Computed values

ordered MgS0.5Se0.5 (P-4m2, #115), (001) in-plane biaxial strain of +2%, no out-of-plane cell relaxation
functional: HSE06
theoretical band-gap energy: 3.70 eV

Nb2WMoO8 (C2/m)
functional: RPBE+U
theoretical band-gap energy: 0.00 eV

K3CoF6 (Fm-3m), +1.5% biaxial strain in the (001) plane
functional: PBEsol
theoretical band-gap energy: 0.00 eV

SrZrN2 (R-3m), -2.4% biaxial strain in the (0001) plane
functional: PBE
theoretical band-gap energy: 0.16 eV

Sc2GaN3 (I4/mmm)
functional: HSEsol
theoretical band-gap energy: 1.48 eV

nickelous oxide (Fm-3m, #225), 20 GPa
functional: r2SCAN
remark: doubtful
theoretical band-gap energy: 0.00 eV
measured: NiO (rocksalt, Fm-3m) at ambient pressure: band gap = 3.8 eV (reflectance)

HfTiTaN3 (P3m1, #156)
functional: PBE
theoretical band-gap energy: 0.00 eV

ordered Mg0.25Hg0.25Zn0.5O (P3m1, #156)
functional: LDA
theoretical band-gap energy: 0.00 eV

YScAl2N4 (P2/m, #10)
functional: optB88-vdW
theoretical band-gap energy: 0.74 eV

CaMgNH (I41md, #109), +1.5% biaxial strain parallel to (100)
functional: PBEsol
theoretical band-gap energy: 1.52 eV

copper thiochromite (C2/m, #12)
functional: PBEsol
remark: not the ground state
theoretical band-gap energy: 0.00 eV
measured: CuCr2S4 (spinel, Fd-3m): band gap = 0 eV (metallic, no gap)

alpha-B (R-3m), +1.5% uniaxial strain along [1-100]
functional: GW (G₀W₀@PBE)
theoretical band-gap energy: 2.11 eV
measured: unstrained B (phase not stated): band gap = 1.55 eV (298 K)